Compound, Symmetry, System, measured, Functional, Remark, Calculated band gap [eV]
InAlSiS, No. 9, -, -, mBEEF, -, 1.7
AgInSeTe, I212121, -, -, GW (G0W0@HSE06), -, 1.1
RhPd2Sn intermetallic, No. 123, at the lattice parameters of RhNi2Sn, -, PBEsol+SOC, -, 0.0
ScRbC2S2O4, No. 2, -, -, HSE06, -, 3.7
barium zinc oxide BaZnO2, No. 63, biaxially strained by +2% in the (010) plane, -, HSE06, -, 3.8
PbSrSSe, No. 160, -, -, mTASK, -, 3.2
Ba2AgO2Br, R-3m, -, -, HSE06, -, 4.0
Hf8Rh2AgAu intermetallic, No. 139, biaxially strained by -3% in the (110) plane, -, r2SCAN+SOC, -, 0.0
CaCd2GaAl intermetallic, No. 5, -, -, r2SCAN, -, 0.0
indium scandium aluminum antimonide InScAl3Sb5, No. 44, -, -, r2SCANh, -, 1.4
SbF3, Ama2, at 1 GPa, SbF3 (Ama2) at ambient pressure: optical gap = 4.3 eV (UV-vis-NIR absorption edge), DD-RSH-CAM, "doubtful: the step to a band edge, which was taken from another method's bands, may not hold here", 7.4
cadmium gallium telluride CdGa2Te4, No. 166, at the lattice parameters of MgGa2Te4, -, r2SCAN, -, 0.0
wurtzite ZnTe, -, -, "ZnTe (P63mc): band gap = 2.3 eV (nanostructure, micro-photoluminescence of single nanowires at room temperature)", HSEsol, -, 2.1
Mg3BeS2Se2, No. 160, -, -, DD-r2SCANH, -, 4.7
VPtGa intermetallic, No. 216, at the lattice parameters of TaPtGa, -, TASK, -, 0.5
AlB2-type NbB2, No. 191, biaxially strained by +0.8% in the (10-10) plane, "unstrained NbB2 (P6/mmm): band gap = 0 eV (a metal, no gap)", PBEsol+DMFT, -, 0.0